{"compound": "Ge4SeSnTe4", "space_group": "R3m", "system": "-1.2% equibiaxial strain in (0001)", "method": "rVV10", "remark": "doubtful", "effective mass of electrons [m_0]": 0.23}
{"compound": "HfTi2Ta3N6 (hafnium titanium tantalum nitride)", "space_group": "Pmm2", "method": "CHGNet 0.3.0 (machine-learned potential)", "volume [Å³ per atom]": 11}
{"compound": "ordered Si2.5Ge0.5C2", "space_group": "I-4", "system": "+1% equibiaxial strain in (001)", "method": "PET-OMAD-S+D3(BJ) (machine-learned potential)", "softest optical mode frequency at q = 0 (negative if unstable) [cm-1]": 231.6}
{"compound": "HfSe2 (hafnium selenide)", "system": "nanosheet", "method": "PBE", "computed bandgap [eV]": 0.5}
{"compound": "LaGa2", "space_group": "P6/mmm", "system": "+1.5% biaxial strain in the (0001) plane", "method": "PBEsol", "remark": "without LO-TO splitting", "highest-frequency Γ mode without LO–TO splitting [cm-1]": 234}
{"compound": "wurtzite AlN", "space_group": "P63mc", "method": "LDA", "remark": "without LO-TO splitting", "highest-frequency Γ mode without LO–TO splitting [cm-1]": 732, "lab value": "AlN (F-43m): highest zone-centre phonon = 646 cm⁻¹ (film, infrared spectroscopic ellipsometry)"}
{"compound": "SnS2 (tin sulfide)", "system": "nanosheet", "method": "rev-vdW-DF2", "effective mass of electrons [m_0]": 0.38}
{"compound": "Mo4S5Se3", "space_group": "Pm", "system": "-1.6% biaxial strain in the (001) plane", "method": "HSE06@PBE", "computed direct band gap [eV]": 1.560}
{"compound": "TiVO4 (titanium vanadium oxide)", "space_group": "Cmmm", "method": "PBEsol+U", "largest local spin magnetic moment μ_spin [μ_B]": 0.995}
{"compound": "CsBaBr3", "space_group": "Pnma", "method": "PBEsol", "effective mass of electrons [m_0]": 0.34}
{"compound": "zinc-blende CdS", "method": "PBE", "computed direct band gap [eV]": 0.963, "lab value": "band gap = 2.42 eV (sphalerite, 298 K)"}
{"compound": "La2Ag4CdGa", "space_group": "R-3m", "method": "LDA", "density ρ [g/cm3]": 8.782, "length of lattice vector a [Å]": 4.975, "c-axis lattice parameter [Å]": 23.60, "avg. NN distance at the Cd site (14 neighbors) [Å]": 3.232}
{"compound": "S2Se2SnZr", "space_group": "P3m1", "system": "uniaxial [1-100] strain of +1%", "method": "LDA", "volume [Å³ per atom]": 23}
{"compound": "AlScO3", "space_group": "P3m1", "method": "MACE-MPA-0 (machine-learned potential)", "C44 [GPa]": 26.85, "isotropic Poisson ratio (VRH)": 0.252, "polycrystalline longitudinal elastic wave velocity v_l [km s⁻¹]": 6.763, "polycrystalline shear wave velocity [km s⁻¹]": 3.893, "θ_D from elastic constants [K]": 567.4, "lab value": "AlScO3 (Pnma): longitudinal speed of sound = 9.25 km/s (polycrystal, bulk density 4.15 g/cm3); AlScO3 (perovskite, Pnma): transverse speed of sound = 5.72 km/s (isotropic aggregate)"}
{"compound": "Co2LiO2S2", "space_group": "Cm", "method": "LAK", "remark": "doubtful", "DOS within ~0.4 eV of E_F [states/eV per atom]": 0.482}
{"compound": "tistarite (O3Ti2)", "method": "PBE", "density ρ [g/cm3]": 4.525, "average distance from each atom to its closest neighbor [Å]": 2.022, "length of lattice vector a [Å]": 5.105, "c-axis lattice parameter [Å]": 14.02, "avg. NN distance at the Ti site (6 neighbors) [Å]": 2.051, "lab value": "density = 4.6 g/cm³ (hexagonal, theoretical density), a = 5.16, c = 13.57 Å"}
{"compound": "B1 FNa", "method": "MACE-MPA-0 (machine-learned potential)", "volume [Å³ per atom]": 13, "lab value": "volume = 12.49 Å³/atom (341 K, diffraction)"}
{"compound": "Ti2AlGaO6 (titanium aluminum gallium oxide)", "space_group": "R3", "system": "+3% equibiaxial strain in (0001)", "method": "PET-OMat-S (machine-learned potential)", "E_strain [meV per atom]": 21.28, "average in-plane stress (tensile positive) [GPa]": 10.61}
{"compound": "ordered CdTe0.5Se0.5", "space_group": "P-4m2", "system": "-4.5% equibiaxial strain in (001)", "method": "CHGNet 0.3.0 (machine-learned potential)", "remark": "without LO-TO splitting", "highest-frequency Γ mode without LO–TO splitting [cm-1]": 144}
{"compound": "Cs2LiVO4", "space_group": "Cmc21", "system": "-2% biaxial strain in the (001) plane", "method": "r²SCAN", "computed bandgap [eV]": 4.5, "lab value": "unstrained Cs2LiVO4 (orthorhombic Cmc21): band gap = 3.7 eV (powder, UV-vis-NIR diffuse reflectance)"}
{"compound": "ScFe2O4 (scandium iron oxide)", "space_group": "I41/a", "method": "PBE+U", "largest local spin magnetic moment μ_spin [μ_B]": 3.910}
{"compound": "LiNbO3 (lithium niobium oxide)", "space_group": "Pna21", "system": "under biaxial strain of +2.4% in the (001) plane, other dimensions fixed", "method": "MACE-MPA-0+D3(BJ) (machine-learned potential)", "E_strain [meV per atom]": 8.575, "average in-plane stress (tensile positive) [GPa]": 5.203}
{"compound": "Ti-Al compound TiAl2", "space_group": "Immm", "system": "cell parameters taken from NiAl2", "method": "PBE", "average distance from each atom to its closest neighbor [Å]": 2.605, "avg. NN distance at the Ti site (10 neighbors) [Å]": 2.631}
{"compound": "NbW3S8", "space_group": "Cm", "system": "-1% uniaxial strain along [010]", "method": "r2SCAN+D3(BJ)", "length of lattice vector a [Å]": 11.18, "length of lattice vector b [Å]": 6.376, "c-axis lattice parameter [Å]": 6.321, "density ρ [g/cm3]": 6.941, "average distance from each atom to its closest neighbor [Å]": 2.405, "d_min(W–first shell) [Å]": 2.400}
{"compound": "GdAlO3 (gadolinium aluminum oxide)", "space_group": "P3m1", "method": "LDA", "volume [Å³ per atom]": 12, "lab value": "GdAlO3 (Pnma): volume = 10.38 Å³/atom (295 K, diffraction)"}
{"compound": "α′-Ag3In", "method": "r²SCAN", "isotropic Poisson ratio (VRH)": 0.385, "polycrystalline longitudinal elastic wave velocity v_l [km s⁻¹]": 3.497, "polycrystalline shear wave velocity [km s⁻¹]": 1.514, "θ_D from elastic constants [K]": 192.9}
{"compound": "L12 Fe3Ni", "system": "cell parameters taken from Fe3Pt", "method": "LDA", "remark": "doubtful: the cells may be in different spin or electronic states, so their differences needn't come from the stated change", "net spin moment [μB/atom]": 1.4}
{"compound": "WSeTe", "space_group": "P-6m2", "system": "+1% biaxial strain in the (0001) plane", "method": "GLLB-SC", "harmonic average of the effective mass of holes over crystal directions [m_0]": 0.568}
{"compound": "α-GeTe", "space_group": "R3m", "method": "r2SCAN+rVV10", "computed bandgap [eV]": 0.5, "lab value": "optical gap = 0.5 eV"}
{"compound": "BLiO4Pb", "space_group": "I-4", "method": "HSEsol", "computed direct band gap [eV]": 3.175}
{"compound": "Ba2TiZrO6 (barium titanium zirconium oxide)", "space_group": "P4/mmm", "method": "rigid-ion Morse (force field)", "volume [Å³ per atom]": 14}
{"compound": "Li-Ag compound LiAg7", "space_group": "Fm-3m", "method": "LDA", "volume [Å³ per atom]": 16}